Simulation summary

Within hybrid DFT (HSE06), orthorhombic K2Ge3As3 (Pnnm) is found to have a theoretical band gap Eg of 1.81 eV. Within hybrid DFT (HSE06), ferroelectric perovskite cadmium titanium oxide (Pna2_1) is found to have a theoretical band gap Eg of 3.98 eV. In experiments on CdTiO3 (Pnma), the band gap is 2.8 eV (powder, diffuse reflectance).